Crystal	Symmetry	Case	Method	Remark	Result	experiment
rhombohedral MgHg4SSe4	R3m, no. 160	-	r²SCAN	-	volume 28.2 Å³ per atom	-
wurtzite BeS	-	4.5 GPa	DFT-LDA	-	theoretical band gap 3.32 eV	BeS (F-43m) at ambient pressure: band gap = 5.5 eV
orthorhombic CdHg3STe3	Amm2, no. 38	+0.8% (001) biaxial strain	r²SCAN+D4	-	volume 32.6 Å³ per atom	-
monoclinic Cu2CdSiS2Te2	C2, no. 5	uniaxial strain ∥ [001]: +2%	HSE	without LO-TO splitting	ω_max(Γ) 482 1/cm	-
Ni2CuAl	Fm-3m	-	WC	-	E_f -0.37 eV atom⁻¹	Ni2CuAl (alloy, Pm-3m): formation enthalpy = -155.6 kJ/mol (high-temperature direct reaction calorimetry)
monoclinic Be2Cd2SeS3	Pm, no. 6	-	r²SCAN	without LO-TO splitting	ω_max(Γ) 562 1/cm	-
V2B3	Cmcm	+2% uniaxial strain along [100]	PET-OMat-S (machine-learned potential)	-	volume 8.5 Å³ per atom	unstrained V2B3 (Cmcm): volume = 8.41 Å³/atom (diffraction)
SnGeSTe	Pm	+0.5% biaxial strain in the (100) plane	GGA-PBEsol	-	E(ε) − E(0) 0.294 meV per atom; avg. in-plane stress (+ = tension) 0.347 GPa	-
D019 Fe3Ga	P63/mmc	+1.6% uniaxial strain along [0001]	HSE	doubtful	E(ε) − E(0) 2.819 meV per atom; tension-positive uniaxial stress 4.050 GPa	-
AlB2-type ScB2	P6/mmm	-	r²SCAN+rVV10	-	DOS near E_F (about ±0.4 eV) 0.272 states/eV per atom	-
La2ScZrP4	P2/m	-	revTPSS	doubtful: it includes the strain energy of another functional's geometry	E_f -1.54 eV atom⁻¹	-
hexagonal TiIrGe	P-6m2, no. 187	-	HSE	doubtful: it includes the strain energy of another functional's geometry	E_f -0.82 eV atom⁻¹	-
scheelite-type LuVO4	-	5 GPa	HLE16	-	theoretical E_g (direct) 2.580 eV	LuVO4 (I41/amd) at ambient pressure: band gap = 3.76 eV (optical absorption)
cubic Hf2GaAl	Fm-3m, no. 225	-	WC	-	theoretical band gap 0.00 eV	-
tetragonal TiHfSb	I4/mmm, no. 139	-	HSE	-	DOS near E_F (about ±0.2 eV) 0.702 states/eV per atom; elastic tensor component C11 128.6 GPa; elastic tensor component C12 92.99 GPa; elastic tensor component C13 95.68 GPa; elastic tensor component C33 226.3 GPa; elastic tensor component C44 -8.15 GPa	-
monoclinic PbSnSTe	P21/m, no. 11	-	HSE	-	mean interatomic distance between sulfur and its 6 nearest neighbouring atoms 3.008 Å	-